crystal & space group & system & theory & remark & result & measured \\
\hline
GeC & No. 136 & - & B1WC & - & calculated smallest valence-to-conduction band gap at the same k-point 3.256 eV & - \\
Ag3Sc2InSe6 & No. 12 & - & HSE06 & - & volume per atom 27.2 A^3/atom & - \\
AgCdScSe3 & No. 8 & - & PET-OMat-S (machine-learned potential) & - & frequency of the lowest Γ-point optical mode (negative values denote imaginary frequencies) 28.59 cm^-1 & - \\
PbGe3 & No. 166 & cell parameters taken from SnGe3 & MACE-MPA-0 (machine-learned potential) & without LO-TO splitting & highest optical phonon frequency at Γ 271 cm^-1 & - \\
K2PtCl4 & No. 123 & - & PBEsol & - & G_VRH 8.24 GPa; polycrystalline Young's modulus (Hill) 20.74 GPa; C11 30.61 GPa; C12 6.05 GPa; C13 7.90 GPa & - \\
Cd2Mg2SeTe3 & No. 160 & - & r2SCAN & - & harmonic mean of the directional hole effective masses 0.358 m_0 & - \\
HfPd2O6 & P-31m & - & MACE-MPA-0 (machine-learned potential) & - & C44 108.7 GPa; ν_VRH 0.323; vL (polycrystal) 6.250 km s⁻¹; transverse wave speed cT in a polycrystalline solid 3.197 km s⁻¹; elastic-constant Debye temperature TD 471.5 K & - \\
Pb2SnSSe2 & P-3m1 & -2% biaxial strain in the (10-10) plane & r2SCAN & - & volume per atom 27.2 A^3/atom & - \\
AgSn2Sb & R-3m & - & PBEsol & - & volume per atom 25.3 A^3/atom & - \\
ScY4N5 & I4/m & - & PET-MAD-S 1.6 (machine-learned potential) & - & bulk modulus B0 151 GPa & - \\
KTaN2 & No. 122 & - & r2SCAN & without LO-TO splitting & highest optical phonon frequency at Γ 1045 cm^-1 & - \\
Ba4Hf3PbO12 & P4/mmm & - & SevenNet-l3i5 (machine-learned potential) & - & volume per atom 15.3 A^3/atom & - \\
Hf4SeS & No. 187 & - & PBEsol & without LO-TO splitting & highest optical phonon frequency at Γ 316 cm^-1 & - \\
NaLuRuH6 & No. 216 & - & PBEsol & without LO-TO splitting & highest optical phonon frequency at Γ 1867 cm^-1 & - \\
hexagonal diamond Si & P63/mmc & +4.5% shear strain between [1-100] and [0001] & modified Tersoff (force field) & - & frequency of the lowest Γ-point optical mode (negative values denote imaginary frequencies) 170.0 cm^-1 & - \\
AgCuZnSiSe4 & No. 82 & - & PET-OMat-S (machine-learned potential) & - & enthalpy of formation -0.37 eV/atom & - \\
CsRbCaH4 & I4mm & +1.5% shear strain between [100] and [001] & r2SCAN & - & mean nearest-neighbor separation 2.505 angstrom; distance from cesium to the closest atom in its first coordination shell 3.034 angstrom; longest Cs–neighbour distance in the first coordination sphere 3.259 angstrom & - \\
LiHfNO & No. 187 & - & rMS-RPBEl & - & calculated smallest valence-to-conduction band gap at the same k-point 2.132 eV & - \\
MgSn2Bi2 & No. 36 & - & PBEsol & - & bulk modulus B0 24 GPa & - \\
Mg2Zn3Se5 & No. 160 & - & LDA & - & enthalpy of formation -0.88 eV/atom & - \\
NaCaAt3 & No. 194 & external pressure of 2 GPa & PET-MAD-S 1.6 (machine-learned potential) & - & volume per atom 41.8 A^3/atom & - \\
MgZnO2 & I41/amd & at 7.5 GPa & HSE06 & - & calculated smallest valence-to-conduction band gap at the same k-point 5.217 eV & MgZnO2 (alloy, P63mc): band gap = 4.5 eV (film) \\
Ba2SrRuS6 & No. 148 & - & MACE-MPA-0 (machine-learned potential) & not the ground state & frequency of the lowest Γ-point optical mode (negative values denote imaginary frequencies) -46.44 cm^-1 & - \\
VGa & No. 65 & - & vdW-DF-cx & - & volume per atom 13.8 A^3/atom & - \\